Simulation summary

Q: What does VASP (PBE, half hole) give for H–Si–O–Si–NH2 dimers at +0.5% strain?
A: The shift in 2p binding energy of the Si atom on the left is 1.17 eV and the 2p core-level shift (CLS) of the right-hand silicon atom is 1.38 eV.

Task: estimate the DFT (r2SCAN) result for a H interstitial (H_i) in NdCuAl (P-62m, no. 189) (remark: 4f moments left out).
Answer: binding energy of an extra hydrogen atom to the host lattice 0.67 eV, volume change on inserting one H atom 3.1 Å3 and change in the cell's net magnetic moment due to a single hydrogen interstitial 0.00 μB

Task: estimate the VASP (PBEsol) result for GaP, doped with 10^18.3 cm⁻³ Mg, grown at 700 °C with anion share 0.94.
Answer: log10 of the p-type carrier density in 1/cm³ 18.20, acceptor level EA 0.0392 eV and supersaturation expressed as a chemical potential difference 0.230 eV

Q: What does r²SCAN, against HSE06's band edges give for a H interstitial (H_i) in Cs2AgRhF6 (Fm-3m, no. 225)?
A: The donor ionization energy ΔED from the conduction band edge is 1.57 eV, the EA − EV is 2.50 eV and the deepest defect level measured from the nearest band edge is 1.57 eV.

Task: estimate the r²SCAN+rVV10 result for the (1 1 1) surface plane of LiRuGa2 (Fm-3m, no. 225).
Answer: work function Φ 3.70 eV

Q: What does DFT (r2SCAN) give for NaBa2VO5 (Cc, no. 9)?
A: The formation enthalpy is -2.79 eV atom⁻¹.

Task: estimate the DFT code (PBEsol) result for WS2: monolayer WS2 with 3 W removed, structure fa4393.
Answer: energy difference ΔE with respect to the starting configuration 0.30 eV

Q: What does r²SCAN+rVV10 give for CaCuAs (P63/mmc, no. 194)?
A: The ρ is 5.05 g/cc and the E_coh is 4.08 eV atom⁻¹.

Q: What does DFT (PBE) give for the (2 1 1) surface plane of CsCl-type LuPd (Pm-3m, no. 221)?
A: The surface formation energy is 1.20 J/m2.

Task: estimate the DFT (r2SCAN) result for Sc3Cu4Ge4 (Immm, no. 71).
Answer: net magnetic moment μ 0.00 Bohr magnetons per atom

Q: What does our DFT code (r²SCAN) give for Si(111) terminated with 2/3 F and 1/3 H?
A: The ionization energy is 6.08 eV and the surface electron affinity is 5.32 eV.

When NdSBr (P21/c) is measured, the density is 5.1 g/cm³ (monoclinic, X-ray density).
Task: estimate the DFT (r2SCAN) result for NdSBr (P21/c, no. 14).
Answer: ρ 4.96 g/cc and energy relative to competing phases -16 meV/atom

Task: estimate the DFT (r2SCAN) result for ThRu2Ge2 (I4/mmm, no. 139).
Answer: formation enthalpy -0.74 eV atom⁻¹

Task: estimate the DFT (r2SCAN) result for delafossite AgScO2.
Answer: calculated min. direct gap 3.26 eV

Q: What does DFT (r2SCAN) give for HfO2: the (−111) surface of monoclinic HfO2 with 2 F and 2 H added, and 1 O removed, structure 44a485?
A: The energy difference ΔE with respect to the starting configuration is -3.19 eV.

Experiment gives TiAl2 (Cmmm) a volume of 16.09 Å³/atom (diffraction).
Q: What does DFT (r2SCAN) give for TiAl2 (I41/amd)?
A: The cell volume per atom is 15.7 Å^3/atom.

In experiments on Ca2ZnSi2O7 (P-421m), the density is 3.443 g/cm³ (hardystonite).
Task: estimate the DFT (r2SCAN) result for hardystonite (Ca2ZnSi2O7).
Answer: ρ 3.42 g/cc, energy relative to competing phases 8 meV/atom and E_coh 5.90 eV atom⁻¹

Q: What does DFT (r2SCAN) give for CuMg2O2Cl (R-3m, no. 166)?
A: The formation enthalpy is -2.07 eV atom⁻¹.

Measurements on HgAl2Te4 (I-4) find a density of 5.81 g/cm³ (defect chalcopyrite, structure assignment uncertain).
Task: estimate the HSE06+D3 result for defect chalcopyrite HgAl2Te4.
Answer: calculated min. direct gap 2.04 eV, ρ 5.95 g/cc and energy relative to competing phases -34 meV/atom

Task: estimate the VASP (PBE+U) result for Ag(100)|MgO|NiO|NiO at +1% strain.
Answer: electronic work function φ 3.64 eV, energy of ordering (ΔE_order) 47.3 meV and work per unit area to separate the interface into two free surfaces 0.382 J/m2

Q: What does our DFT code (r²SCAN) give for gallium-doped SnS with a dopant concentration of 10^17.9 cm⁻³, annealed at 275 °C after growth at 295 °C, an anion share of 1 and a hydrogen partial pressure of 10^−2.5 bar (remark: hydrogen from H2 or its compound with the anion, whichever gives it the lower chemical potential)?
A: The log10 of the p-type carrier density in 1/cm³ is 19.42, the acceptor level EA is 0.0617 eV, the log₁₀(solubility/cm⁻³) is 12.70 and the supersaturation expressed as a chemical potential difference is 0.587 eV.

Task: estimate the DFT (r2SCAN) result for the (0 0 1) surface plane of Sc3MgRu2 (P4/mmm, no. 123).
Answer: surface formation energy 0.82 J/m2

Task: estimate the r²SCAN+rVV10 result for LaGeI (P-3m1).
Answer: formation enthalpy -1.29 eV atom⁻¹

Q: What does DFT (r2SCAN) give for CdSb2O6 (P-31m, no. 162)?
A: The ρ is 6.49 g/cc, the energy relative to competing phases is -47 meV/atom and the E_coh is 4.12 eV atom⁻¹.